According to DFT (PBEsol), the (100) surface of VO2 (space group P-1) (9.2 Å film) has an average DOS within approximately ±0.2 eV of the Fermi level of 0.416 states/eV per atom, a spin polarisation in the vicinity of the Fermi level of 97.18 % and a maximum site-projected spin moment of 0.903 Bohr magnetons.
At the r2SCAN meta-GGA level, Pb substituting for Ga in Ca3GaO (space group Pm-3m) (1 out of 7) shows a ΔE_sub of -1.16 eV.
According to mTASK, Mn substituting for Mo in wolframite-type MgMoO4 (space group P2/c) (1 in 4) has a computed largest spacing between adjacent energy levels near the Fermi level of 1.850 eV and a computed HOMO-LUMO gap of 0.700 eV. Experimentally, MgMoO4 (C2/m) has an optical gap of 4.97 eV (the energy at which the edge's Urbach tails converge, from 100 to 500 K, by optical absorption, on a single crystal).
At the PET-MAD-S 1.6 (machine-learned potential) level, Sr substituting for La in B4Co4La (space group P4_2/n) (1 out of 4) shows a ΔE_sub of 1.08 eV.